{"formula": "CuIrNiAl", "sg": "R3m", "xc": "SevenNet-l3i5 (machine-learned potential)", "bulk modulus B_0 [GPa]": 195}
{"formula": "rhombohedral lanthanum aluminium oxide", "sg": "#167", "case": "biaxial ε_∥ = +2%, (11-20) plane", "xc": "GGA-PBEsol", "unit cell dimension a [Å]": 5.416, "lattice parameter c [Å]": 13.31, "theoretical density [g/cm³]": 6.414, "mean nearest-neighbour (NN) spacing [Å]": 2.029, "shortest Al–X distance (X in the first shell) [Å]": 1.905, "longest Al bond length in the first coordination shell [Å]": 1.928, "experiment": "unstrained LaAlO3 (perovskite, R-3c): a = 3.791 Å (298 K, pseudocubic); unstrained LaAlO3 (rhombohedral perovskite, R-3c): density 6.51 g/cm³"}
{"formula": "w-aluminium nitride", "xc": "GW (G0W0@PBE)", "calculated minimum direct band gap [eV]": 5.881, "experiment": "band gap 6.2 eV (wurtzite, 300 K, direct)"}
{"formula": "BaAl2ZrO6", "sg": "#155", "xc": "SevenNet-0+D3(BJ) (machine-learned potential)", "remark": "without LO-TO splitting", "highest Γ-point phonon frequency [cm-1]": 777}
{"formula": "rock-salt ScN", "sg": "Fm-3m", "case": "+1% uniaxial strain along [001]", "xc": "TPSS", "calculated band-gap energy [eV]": 0.00, "experiment": "unstrained ScN (rock salt, Fm-3m): band gap 1.2 eV (ARPES)"}
{"formula": "wurtzite gallium monophosphide", "xc": "PET-OMat-S (machine-learned potential)", "formation energy per atom [eV/atom]": -0.42, "experiment": "GaP (zincblende, F-43m): formation enthalpy -100.2 kJ/mol (298 K)"}
{"formula": "TaVO5", "sg": "#26", "xc": "r²SCAN", "effective mass of electrons [m0]": 1.56}
{"formula": "ScInN2", "sg": "R-3m", "case": "+3% biaxial strain in the (11-20) plane", "xc": "GGA-PBEsol", "average in-plane stress (tensile positive) [GPa]": 11.24}
{"formula": "Mg2ZnO3", "sg": "#164", "xc": "GGA-PBEsol", "remark": "without LO-TO splitting", "highest Γ-point phonon frequency [cm-1]": 615}
{"formula": "L12 Fe3Pt", "sg": "Pm-3m", "xc": "AM05", "calculated band-gap energy [eV]": 0.00}
{"formula": "Pb2SeTe", "sg": "P4/mmm", "case": "-0.75% uniaxial strain along [110]", "xc": "GFN1-xTB (tight binding)", "volume [A^3/atom]": 28.1}
{"formula": "La2Mg17", "sg": "#166", "xc": "PET-OMat-S (machine-learned potential)", "G_VRH [GPa]": 24.37, "Young's modulus (Voigt–Reuss–Hill average) [GPa]": 60.15, "second-order elastic constant C11 [GPa]": 72.77, "second-order elastic constant C12 [GPa]": 22.52, "second-order elastic constant C13 [GPa]": 18.02, "second-order elastic constant C33 [GPa]": 76.77}
{"formula": "manganous sulfide", "sg": "#194", "case": "P = 9 GPa", "xc": "r2SCAN+rVV10", "electronic density of states at the Fermi level N(E_F) [states/eV per atom]": 0.058, "maximum spin magnetic moment on a single atom [μB]": 3.705, "experiment": "MnS (α, Fm-3m) at ambient pressure: ordered moment 5 μB (for Mn, low temperature, neutron diffraction)"}
{"formula": "MgCuO2", "sg": "#187", "xc": "GGA-PBEsol", "remark": "without LO-TO splitting", "highest Γ-point phonon frequency [cm-1]": 535}
{"formula": "CdSnSi2O7", "sg": "#5", "xc": "GGA-PBE", "volume [A^3/atom]": 12.3}
{"formula": "PbSi3", "sg": "#12", "xc": "GGA-PBE", "volume [A^3/atom]": 24.6}
{"formula": "Ti3Nb3Ga2", "sg": "Pmm2", "xc": "PET-MAD-S 1.6 (machine-learned potential)", "bulk modulus B_0 [GPa]": 111}
{"formula": "ZnGePAs", "sg": "I212121", "case": "-1% uniaxial strain along [010]", "xc": "SevenNet-l3i5 (machine-learned potential)", "energy difference ΔE with respect to the unstrained lattice [meV/atom]": 0.329, "applied uniaxial stress (σ > 0 for tension) [GPa]": -0.480}
{"formula": "mcconnellite (copper(I) chromite)", "xc": "GGA-PBEsol", "maximum spin magnetic moment on a single atom [μB]": 2.881, "experiment": "ordered moment 2.8 μB (single crystal, for Cr, 5 K, neutron diffraction)"}
{"formula": "RhCu3Al8", "sg": "#5", "xc": "GGA-PBEsol", "formation energy per atom [eV/atom]": -0.31}
{"formula": "GeNb2O6", "sg": "R3", "xc": "GGA-PBEsol", "formation energy per atom [eV/atom]": -2.40}
{"formula": "TaCr3VN5", "sg": "Cm", "case": "+1.2% uniaxial strain along [010]", "xc": "SCAN", "volume [A^3/atom]": 8.8}
{"formula": "2H delafossite copper aluminum dioxide", "xc": "MACE-MPA-0 (machine-learned potential)", "ΔE relative to R3m [meV/atom]": -414.4}
{"formula": "TaZn2", "sg": "#227", "case": "at the lattice parameters of MgZn2", "xc": "PET-MAD-S 1.6 (machine-learned potential)", "lowest q = 0 optical phonon frequency ν_opt (minus sign if imaginary) [cm-1]": 88.04}